CuNi₇C₂ (No. 123)
functional: DFT (LDA)
E_form: 0.24 eV atom⁻¹

C15 SrAl₂
functional: vdW-DF-cx
E_form: -0.37 eV atom⁻¹

ordered Hf₀.₅Ti₀.₅O₂ (No. 115)
functional: DFT-r2SCAN
remark: doubtful: it includes the strain energy of another functional's geometry
E_form: -3.52 eV atom⁻¹
expt.: HfTiO4 (orthorhombic alpha-PbO2 type, disordered, Pbcn): formation enthalpy = -2034 kJ/mol (powder, 298 K, oxide-melt solution calorimetry with tabulated oxide enthalpies)

La₂YScO₆ (No. 38)
functional: revPBE
E_form: -3.40 eV atom⁻¹

ordered Cd₀.₅Zn₀.₅S (No. 156)
functional: DFT-PBEsol
E_form: -0.69 eV atom⁻¹

Mn₃SO₆ (No. 146)
functional: DFT-PBE
remark: doubtful: it includes the strain energy of another functional's geometry
E_form: -1.24 eV atom⁻¹

B2 titanium aluminide (No. 221)
functional: DFT (LDA)
E_form: -0.28 eV atom⁻¹
expt.: TiAl (P4/mmm): formation enthalpy = -72.81 kJ/mol

Mo₃Ag (No. 221)
functional: DFT (LDA)
E_form: 0.35 eV atom⁻¹

Eu₃MnAg₅ (No. 148)
functional: PBE+U
E_form: -0.11 eV atom⁻¹

AlB₄As₅ (No. 160)
functional: PET-MAD-S 1.6 (machine-learned potential)
E_form: -0.06 eV atom⁻¹

MgMo₄Al (No. 12)
functional: revTPSS
remark: doubtful: it includes the strain energy of another functional's geometry
E_form: 0.12 eV atom⁻¹

PtPdSi2 (P21/m)
functional: PET-OMat-S (machine-learned potential)
E_form: -0.61 eV atom⁻¹

VTi₂MoSi₈ (No. 123)
functional: PET-OMat-S (machine-learned potential)
E_form: -0.41 eV atom⁻¹

Li₃Au (No. 225)
functional: PET-MAD-S 1.6 (machine-learned potential)
E_form: -0.39 eV atom⁻¹

Ni₃AlC (No. 221)
functional: DFT-PBEsol
E_form: -0.24 eV atom⁻¹

In₂HfWO₇ (No. 8)
functional: DFT-PBEsol
E_form: -2.09 eV atom⁻¹

ordered LaSc₀.₅Al₀.₅N₂ (No. 160)
functional: DFT-PBE
remark: doubtful: it includes the strain energy of another functional's geometry
E_form: -1.12 eV atom⁻¹

NbZr₂N₃ (No. 164)
functional: DFT-PBEsol
E_form: -1.72 eV atom⁻¹

Al₃PAsSb (No. 8)
functional: MS2
E_form: -0.49 eV atom⁻¹

V2MnNi (P4/mmm)
functional: SevenNet-l3i5 (machine-learned potential)
E_form: -0.19 eV atom⁻¹

MoPd2NiGe2 (P-4m2)
functional: DFT (LDA)
remark: doubtful: it includes the strain energy of another functional's geometry
E_form: -0.17 eV atom⁻¹

ordered In₀.₅Ga₀.₅S (No. 187)
functional: PBE+rVV10L
remark: doubtful: it includes the strain energy of another functional's geometry
E_form: -0.59 eV atom⁻¹

LaFe₅ (No. 191)
functional: DFT (LDA)
remark: doubtful: it includes the strain energy of another functional's geometry
E_form: 0.20 eV atom⁻¹

ordered In₁.₅Al₁.₅N₂Sb (No. 156)
functional: DFT-PBEsol
E_form: -0.10 eV atom⁻¹

ordered In₀.₄Al₀.₆Sb₀.₂As₀.₈ (No. 8)
functional: PBE+D3(BJ)
E_form: -0.25 eV atom⁻¹

Ge₂C (No. 227)
functional: DFT-PBEsol
remark: doubtful: it includes the strain energy of another functional's geometry
E_form: 0.83 eV atom⁻¹

SnTiO4 (Pmn21)
functional: revPBE
remark: doubtful: it includes the strain energy of another functional's geometry
E_form: -2.13 eV atom⁻¹

MoPt₂Si₃ (No. 26)
functional: DFT-PBE
remark: doubtful: it includes the strain energy of another functional's geometry
E_form: -0.61 eV atom⁻¹

hexagonal K3Bi (P63/mmc)
functional: DFT-PBEsol
remark: doubtful: it includes the strain energy of another functional's geometry
E_form: -0.39 eV atom⁻¹
expt.: formation enthalpy = -226.4 kJ/mol

ordered Hf₀.₅Ti₀.₅N (No. 187)
functional: SevenNet-0 (machine-learned potential)
E_form: -1.72 eV atom⁻¹

CdSn₃O₄ (No. 99)
functional: MACE-MPA-0 (machine-learned potential)
remark: doubtful: it includes the strain energy of another functional's geometry
E_form: -1.25 eV atom⁻¹

Sr₂TiMoTe₆ (No. 164)
functional: DFT-PBE
E_form: -0.76 eV atom⁻¹